When Ca2NBr (R-3m, #166) (+0.75% (0001) biaxial strain) is calculated with rev-vdW-DF2, the strain energy Es is 0.997 meV/atom and the half-trace of the in-plane stress tensor (compression negative) is 1.086 GPa.
We ran DFT (PBE) on DyCo6In6 (P6/mmm, #191) (remark: 4f levels left out) and found that its computed Eg sampled on the k-grid (possibly larger than the full-zone gap, set to 0 when less than 0.1 eV) is 0.00 eV.
When LiBeSb (P63/mmc, #194) is calculated with DFT (PBE), the formation energy is -0.17 eV/atom.
When cubic BaTiO3 (Pm-3m) (+1.5% biaxial strain in the (001) plane) is calculated with DFT (PBEsol), the mass density is 6.012 g/cm3, the mean nearest-neighbor separation is 2.161 Å, the smallest first-neighbour distance of titanium is 1.971 Å, the maximum first-shell Ti–neighbour separation r_max is 2.021 Å and the strain component in the direction normal to (001) is -0.990 %. As measured, unstrained BaTiO3 (cubic, Pm-3m) has a density of 6.017 g/cm³ (above 393 K).
When WZ GaAs (+1% (10-10) biaxial strain) is calculated with PBEsol+D3, the wavenumber of the lowest-lying optical phonon at the Brillouin zone centre (negative if imaginary) is 53.62 cm^-1.
When Pd (uniaxial strain ∥ [111]: +1%) is calculated with GFN1-xTB (tight binding), the volume per atom is 15.9 Å³/atom. As measured, unstrained Pd (Fm-3m) has a volume of 14.71 Å³/atom (diffraction).
We ran WC on TlSe-type In0.5Ga0.5Se (I4/mcm, #140) and found that its volume per atom is 24.5 Å³/atom.
When ordered CdSe0.5S0.5 (P-4m2, #115) is calculated with DFT (PBEsol) (remark: without LO-TO splitting), the top zone-centre optical mode is 251 cm^-1.
We ran DFT (PBEsol) on cubic perovskite AgNbO3 and found that its formation energy is -1.89 eV/atom.
When IrPtCu2Al8 (C222) is calculated with DFT (PBEsol) (remark: doubtful: it includes the strain energy of another functional's geometry), the formation energy is -0.43 eV/atom.
We ran DFT (LDA) on YIn5N6 (P-3m1, #164) and found that its computed electronic band gap is 0.38 eV.
We ran r2SCAN+rVV10 on ordered VTa0.5Nb0.5O4 (Pm, #6) (ferromagnetic) and found that its computed electronic band gap is 0.00 eV.
When VTiC2 (R-3m, #166) is calculated with DFT (PBE), the density of states within about 0.2 eV of the Fermi energy is 0.425 states/eV per atom and the average electron speed at the Fermi level is 4.022 10⁵ m/s.
When Ru7Rh3 (P3m1, #156) (+1% (10-10) biaxial strain) is calculated with DFT (PBE), the computed electronic band gap is 0.00 eV.
We ran DFT (PBEsol) on Ti5Al2C3 MAX phase and found that its density of states within about 0.2 eV of the Fermi energy is 0.334 states/eV per atom.
When W3Ag (P2/m, #10) (+2% (010) biaxial strain) is calculated with PET-OMAD-S (machine-learned potential), the strain energy Es is 15.93 meV/atom and the half-trace of the in-plane stress tensor (compression negative) is 7.656 GPa.
We ran DFT (PBEsol) on NaCuS (P4/nmm, #129) (+3% (001) biaxial strain) (remark: doubtful: the gap is so narrow that the bands may be inverted) and found that its direction-averaged hole mass mh (harmonic mean) is 0.257 m₀.
We ran PET-OMAD-S+D3(BJ) (machine-learned potential) on BiNbC2 (P63mc) (at 2 GPa) and found that its volume per atom is 17.0 Å³/atom.
When AlB2 (P6/mmm, #191) is calculated with CHGNet 0.3.0 (machine-learned potential), the wavenumber of the lowest-lying optical phonon at the Brillouin zone centre (negative if imaginary) is 43.60 cm^-1.
We ran DFT (PBEsol) on ordered BaZr0.5Hf0.5O3 (Fm-3m, #225) (remark: doubtful) and found that its direction-averaged hole mass mh (harmonic mean) is 1.202 m₀.
When CaPb2Zr3O9 (P4mm, #99) is calculated with optB88-vdW (remark: doubtful: it includes the strain energy of another functional's geometry), the formation energy is -3.13 eV/atom.
When ordered Ge0.5Sn0.5AlO3 (R3, #146) is calculated with MACE-MPA-0 (machine-learned potential), the compression modulus is 146 GPa.
We ran DFT (PBEsol) on CuFe (P-6m2, #187) (-2% (10-10) biaxial strain) and found that its net spin moment is 1.17 Bohr magnetons per atom. Experimentally, unstrained CuFe (alloy, Fm-3m) has a saturation moment per atom of 1.162 μB (0 K, saturation magnetization).
When La2Ag2Hf3O10 (I4/mmm, #139) (keeping the La2Ag2Ti3O10 lattice) is calculated with rVV10, the computed Eg (direct) is 2.832 eV.